First-principles data

Ti2PdCu (Pmm2, no. 25) / MACE-MPA-0 (machine-learned potential) / atomic volume 15 Å³/atom
TaNb3N4 (P-6m2), -0.75% uniaxial strain along [0001] / PBEsol / atomic volume 11 Å³/atom
berlinite-type gallium phosphate / PBE / atomic volume 14 Å³/atom; vs experiment: volume = 12.74 Å³/atom (293 K, diffraction)
CaCoNiP2 (I-4m2, no. 119) / PBEsol / atomic volume 14 Å³/atom
Ba3Au2 (R-3, no. 148), ε_biax = -1% in the (0001) plane / CHGNet 0.3.0 (machine-learned potential) / atomic volume 39 Å³/atom
NaTl-type LiIn / PBEsol / atomic volume 19 Å³/atom; vs experiment: volume = 19.53 Å³/atom (diffraction)
stannite Cu2HgGeS4 / PBEsol / atomic volume 20 Å³/atom; vs experiment: volume = 19.84 Å³/atom (diffraction)
InGa2Sb3 (P3m1, no. 156) / MACE-MPA-0+D3(BJ) (machine-learned potential) / atomic volume 31 Å³/atom
collapsed tetragonal Ca122 / PBEsol / atomic volume 16 Å³/atom
WMoS2Se2 (P3m1), +1% uniaxial strain along [11-20] / GFN1-xTB (tight binding) / atomic volume 18 Å³/atom
Cs2CdSeSO6 (R3m) / PBEsol / atomic volume 18 Å³/atom
ordered Ti0.5Zr0.5C (P4/mmm, no. 123) / PET-MAD-S 1.6 (machine-learned potential) / atomic volume 12 Å³/atom